First-principles data

## BeCdHgTe3 [Cm], neutral beryllium monovacancy, 36-atom host supercell, chemical potentials taken from the elemental phases
MACE-MPA-0 (machine-learned potential) results
E_form: 0.70 eV

## MnCoCdSi [P4mm]
MACE-MPA-0 (machine-learned potential) results
elastic stiffness c44: 74.50 GPa
VRH Poisson's ratio: 0.267
polycrystalline longitudinal sound velocity: 4.997 km s⁻¹
transverse sound velocity vt of the polycrystalline aggregate: 2.815 km s⁻¹
ΘD (elastic): 389.6 K

## Ba4Mg3Zn [P4/mmm], neutral zinc monovacancy, 32-atom host supercell, chemical potentials taken from the elemental phases
r2SCAN+SOC results
remark: doubtful: it includes the strain energy of another functional's geometry
E_form: 0.51 eV

## CaN6 [Fddd]
hybrid DFT (HSE06) results
theoretical largest Eg near the Fermi energy: 4.781 eV
theoretical HOMO-LUMO energy gap ΔEHL: 4.781 eV

## TiSi2 [P21/m]
hybrid DFT (HSE06) results
volume: 14.0 A^3/atom
measured: TiSi2 (Fddd): volume 14.14 Å³/atom (diffraction)

## Cd2HgSSe2 [P3m1], (11-20) facet, slab thickness = 6.4 Å
vdW-DF-cx results
remark: doubtful: it includes the strain energy of another functional's geometry
surface energy σ: 0.42 J/m2

## HfSn2S4Se2 [C2/m], two-dimensional structure, 1-layer
r2SCAN+D3(BJ) results
hole effective mass (harmonic mean over directions): 0.250 m₀

## Ti2WCo9 [R3m], neutral titanium on the cobalt site (site 2 of 3), 36-atom host supercell, chemical potentials taken from the elemental phases
DFT (PBEsol) results
E_form: 0.03 eV